Simulation summary

| Compound | Space group | System | Method | net magnetic moment μ [μ_B/atom] | observed |
|---|---|---|---|---|---|
| iron cobalt nickel germanide Fe2CoNiGe8 | Immm, No. 71 | under biaxial strain of +1.6% in the (010) plane | OFR2 | 0.11 | - |
| U4Te3O4 | I4/mmm | +1.5% uniaxial strain along [001] | optPBE-vdW | 0.91 | - |
| FeSnPb | Ima2 | on the lattice of RuSnPb | DFT (PBEsol) | 0.65 | - |
| Zn3FeS4 | I-42m | - | BLYP | 0.50 | - |
| MnMoS4Cl | P4/nmm, No. 129 | - | rVV10 | 0.00 | - |
| Rh3NiGa2 | P-3m1 | -3% uniaxial strain along [1-100] | DFT (PBEsol) | 0.16 | - |
| VMo3Se5Te3 | P3m1 | - | rVV10 | 0.07 | - |
| HfFe4Pd intermetallic | F-43m, No. 216 | - | LAK | 1.60 | - |
| potassium silver manganese bromide K2AgMnBr6 | C2/m, No. 12 | ferromagnetic (001) planes stacked antiferromagnetically | DFT (PBEsol) | 0.00 | - |
| Mn2NiAl3 intermetallic | P4/mmm, No. 123 | - | rSCAN | 0.91 | - |
| CuFeBi intermetallic | P4/nmm, No. 129 | uniaxial strain ε = -0.8% along [001] | PBEsol+SOC | 0.80 | - |
| VPd5 | Cmmm | -2.4% biaxial strain in the (100) plane | SOGGA | 0.03 | - |
| copper iron oxide CuFeO2 | P63/mmc, No. 194 | parallel magnetic moments | PBEsol+SOC | 0.25 | CuFeO2 (delafossite, rhombohedral, R-3m): saturation moment per atom 1.25 μB (powder, in a saturating field, 8 K, pulsed-field magnetization) |
| uranium copper silicide UCu2Si2 | P4/nmm, No. 129 | - | DFT (PBEsol) | 0.44 | UCu2Si2 (I4/mmm): saturation moment per atom 0.31 μB (single crystal, 4.2 K, magnetisation) |
| Ti2Cu3 intermetallic | P4/nmm, No. 129 | under biaxial strain of +2.4% in the (001) plane | r²SCAN+D3(BJ) | 0.07 | - |
| bcc Fe | Im-3m, No. 229 | uniaxial strain ε = -2.4% along [111] | DFT (PBEsol) | 2.08 | unstrained Fe (bcc, Im-3m): saturation moment per atom 2.2 μB |